Simulation summary

When KFePt<sub>2</sub>O<sub>6</sub> [P-31m, trigonal] (temperature: 300) is calculated with r2SCAN+U, the four-phonon contribution to the total scattering rate of heat-carrying phonons at 300 K (BTE, r2SCAN+U) is 18.5 % and the phonon mean free path at 50% cumulative lattice thermal conductivity at 300 K (BTE, r2SCAN+U) is 15.8 nm.
We ran r2SCAN on Zr8C2N3 [C2/m] and found that its smallest principal value of the phonon-limited resistivity tensor at 300 K is 57.58 μΩ·cm.
We ran r2SCAN on LuRuSi<sub>3</sub> [I4mm, tetragonal] and found that its calculated band-gap energy is 0.00 eV.
We ran r2SCAN, of the electrons alone, at long wavelengths on InSb<sub>2</sub>S<sub>4</sub>I [C2/m, monoclinic] and found that its optical anisotropy Δn is 0.546 and its n is 3.165.
We ran r2SCAN+U with independent particles and HSE06's gap, where absorption reaches 1 per μm on VWO<sub>4</sub> [P-1, triclinic] (gap: HSE06, wavelength: 589, thickness: 500) (remark: by direct transitions alone, 0.14 eV above the indirect gap) and found that its threshold energy hν for an absorption coefficient of 1 per micron is 1.37 eV.
We ran an independent-particle absorption spectrum (r2SCAN, shifted to HSE06's gap) on ordered In<sub>0.5</sub>Ga<sub>0.5</sub>Se<sub>0.5</sub>S<sub>0.5</sub> [P6<sub>3</sub>mc, hexagonal] and found that its calculated absorption onset offset E<sub>onset</sub> − E<sub>g</sub> is 0.14 eV, its refractive-index anisotropy at 589 nm is 0.153 and its n(589 nm) is 2.87.
We ran r2SCAN+rVV10 on ScBeB [P63/mmc] and found that its crystallographic density D<sub>x</sub> is 3.10 g/cm³, its energy relative to the most stable decomposition products is 136 meV atom⁻¹, its cohesive energy is 5.20 eV per atom and its density of states at the Fermi level is 0.37 per eV per atom.
We ran PBEsol on ScNb<sub>5</sub>C<sub>6</sub> [C2/m, monoclinic] and found that its bulk modulus B is 297 GPa.
We ran r2SCAN on TaVMo2 [Fm-3m] and found that its crystallographic density D<sub>x</sub> is 11.34 g/cm³, its energy relative to the most stable decomposition products is 54 meV atom⁻¹, its cohesive energy is 6.09 eV per atom and its density of states at the Fermi level is 0.60 per eV per atom.
We ran ensemble Monte Carlo (on r2SCAN's valleys corrected by HSE06) on LiZnGaN2 [P-4m2] and found that its percentage fall in electron velocity from its maximum on doubling the field is 31 %, its electron peak velocity v<sub>peak</sub> is 3.05 10⁷ cm/s, its applied field needed to bring electrons to 90% of their highest drift velocity is 110 kV/cm, its electron mobility parallel to the electric field (Monte Carlo) is 1700 cm²/Vs, its field E<sub>p</sub> at the maximum of the electron velocity-field characteristic is 150 kV/cm and its average carrier energy for electrons under a 300 kV/cm applied field is 1.247 eV.
When hexagonal delafossite CuScO<sub>2</sub> is calculated with r2SCAN+rVV10, the crystallographic density D<sub>x</sub> is 4.63 g/cm³, the energy relative to the most stable decomposition products is 24 meV atom⁻¹ and the cohesive energy is 6.13 eV per atom.
We ran r2SCAN on LiIn<sub>5</sub>P<sub>4</sub>Te<sub>2</sub> [R3m, rhombohedral] and found that its E<sub>form</sub> is -0.44 eV per atom.
We ran PBEsol on TaAlC<sub>2</sub> [R-3m, rhombohedral] and found that its E<sub>form</sub> is -0.14 eV per atom.
We ran HSEsol on MgAuSeI [Pmc21] and found that its ion-clamped dielectric constant is 4.28, its lowest optical phonon frequency at Γ is 24 cm^-1 and its maximum zone-center phonon frequency with LO-TO splitting is 326 cm^-1.
When the (010) surface of Ta8MoGa2Sn [Cccm] is calculated with r2SCAN, the electron work function is 4.49 eV.
When Tc5Si3 [P4/mmm] (spin-orbit: if heavy) is calculated with anisotropic Eliashberg theory in r2SCAN, the T<sub>c</sub> (anisotropic Eliashberg, r2SCAN, any SOC correction included) is 4.4 K.
When In<sub>4</sub>ON<sub>3</sub> [P-43m, cubic] is calculated with r2SCAN+rVV10, the difference in %R between polarizations (λ = 633 nm) is 0 points, the ⟨ε<sub>2</sub>^inter⟩ (λ = 800–2500 nm) is 0.8, the spectrally averaged (700–1350 nm) volume-normalised absorption of a small nanosphere in water is 27.2 μm² per μm³ and the spectrally averaged (400–700 nm) volume-normalised absorption of a small nanosphere in water is 1.1 μm² per μm³.
We ran HSE06 on ZnAs2 [C2/c] and found that its calculated band-gap energy is 0.42 eV. Experimentally, ZnAs2 (P21/c) has a band gap of 1.05 eV (a direct gap, at an unstated temperature, from exciton absorption spectra).
We ran r2SCAN on Ca<sub>3</sub>ReN<sub>3</sub> [P6<sub>3</sub>/m, hexagonal] and found that its crystallographic density D<sub>x</sub> is 4.84 g/cm³, its cohesive energy is 4.95 eV per atom and its density of states at the Fermi level is 0.31 per eV per atom.
When Rb5Na2Er3(IO3)F15 [P3m1] is calculated with r2SCAN+rVV10, the E<sub>form</sub> is -3.29 eV per atom.
We ran r2SCAN on CoNi5Si2 [P4/mmm] and found that its net magnetic moment μ is 0.00 μ_B/atom.
When CuPN<sub>2</sub> [I-4m2, tetragonal] is calculated with r2SCAN, the net magnetic moment μ is 0.00 μ_B/atom.
We ran r2SCAN on ordered Cd<sub>0.5</sub>Zn<sub>0.5</sub>Sb<sub>1.5</sub>As<sub>0.5</sub> [P2<sub>1</sub>/c, monoclinic] and found that its shear modulus of elasticity is 22 GPa and its modulus of elasticity is 56 GPa.
When Sc<sub>6</sub>Ti<sub>2</sub>N<sub>7</sub> [Fm-3m, cubic] is calculated with phonons alone in r2SCAN, at 300 K, the electron mean free path λ at 300 K (r2SCAN) is 6.8 nm.